First-principles data

AgCsF5 in P4/mmm was studied in DFT (r2SCAN), where its energy required to liberate one F2 molecule equals 0.61 eV per molecule and its weight fraction released as F2 in the first step equals 5.7 %.

Within DFT (r2SCAN), SmGeSb in Cmcm is found to have a volume per atom of 25.1 Å3/atom.

Ni2WB2 in Cmmm was studied in DFT (r2SCAN), where its magnetization M equals 0.00 μB/atom.

Within the learned potential PET-OMATPES, at its own relaxed structure and not DFT's, Mn4Ca5O11 in P-1 is found to have a MLIP equilibrium volume V_0 of 12.85 Å3/atom, a formation energy (MLIP relaxation, no DFT) of -2.546 eV/atom and a MLIP E_hull (MLIP-relaxed structure) of 169 meV per atom.

Within DFT (r2SCAN), Na2Si2O5 in Ccc2 is found to have a volume per atom of 13.7 Å3/atom. In the lab, Na2Si2O5 (P21/c) shows a volume of 13.09 Å³/atom (diffraction).

CaCu2SiS4 in Pc was studied in DFT (r2SCAN), where its crystallographic density D_x equals 3.34 g/cm^3 and its cohesive energy (E_coh) equals 4.26 eV/atom.

Within G0W0 from r²SCAN, Tl3BSe3 in P2_1/m is found to have a computed difference between the direct and fundamental G0W0 band gaps without excitonic effects of 0.24 eV.

Within PBEsol, Reuss's bound at 300 K, NaRbSiF6 in F-43m is found to have a bulk modulus in the Reuss approximation at 300 K calculated with the PBEsol functional of 27 GPa.